* WH in P63/mmc, biaxial ε∥ = -3%, (0001) plane: hybrid DFT (HSE06) calculated E_gap 0.00 eV
* cubic AlPt3, biaxial ε∥ = +0.8%, (110) plane: hybrid DFT (HSE06) calculated E_gap 0.00 eV
* Y2Rh2In in Immm: hybrid DFT (HSE06) calculated E_gap 0.00 eV
* Cd4SSe2Te in R3m, at the lattice parameters of Hg4SSe2Te: r2SCANh calculated E_gap 0.89 eV
* Sb4Se4BrCl3 in P3m1: HSE06+D3(BJ) calculated E_gap 1.44 eV
* CrIr in P4/mmm: hybrid DFT (HSE06) calculated E_gap 0.00 eV
* CsH2N in P21/m: hybrid DFT (HSE06) calculated E_gap 3.34 eV
* BeNaP in P63/mmc: hybrid DFT (HSE06) calculated E_gap 2.15 eV
* β-oxalic acid (C2H2O4), under 2 GPa pressure: r2SCAN+D3(BJ) calculated E_gap 3.64 eV
* Zn4OS3 in Pmn21: hybrid DFT (HSE06) calculated E_gap 2.93 eV
* AlAgS2 in P-4m2: AM05 calculated E_gap 1.56 eV [observed: AlAgS2 (I-42d): band gap 3.19 eV (single crystal, 300 K, thermoreflectance)]
* Mo5GeSi4 in P4/mmm: TM calculated E_gap 0.00 eV
* GaHf2N in R3m, under 2.5 GPa pressure: SCAN calculated E_gap 0.00 eV
* CuCaGeSi2 in I4mm: DFT (PBEsol) calculated E_gap 0.00 eV
* V5Ti in P-3m1: BEEF-vdW calculated E_gap 0.00 eV
* WV2TiN4 in P3m1, at the lattice parameters of TiTa2WN4: DFT (r2SCAN) calculated E_gap 0.00 eV
* Mg4SeTe3 in I-42m, biaxial ε∥ = -1.6%, (001) plane: GW (G0W0@PBE) calculated E_gap 3.54 eV
* SnCuLa in P63mc, at the lattice parameters of LaAuSn: PBEsol+SOC calculated E_gap 0.00 eV
* Hf4C3N in P4/mmm: HSE12 calculated E_gap 0.00 eV
* AgPtCaSr in C2: hybrid DFT (HSE06) calculated E_gap 0.00 eV
* HfMgN2 in I41/amd: MN15-L calculated E_gap 1.29 eV
* AgKSe in P4/nmm: hybrid DFT (HSE06) calculated E_gap 1.37 eV
* PdRhMg4 in P4/mmm: hybrid DFT (HSE06) calculated E_gap 0.00 eV
* GaIn2NSb2 in P3m1, biaxial ε∥ = -1.5%, (11-20) plane: HSEsol calculated E_gap 0.00 eV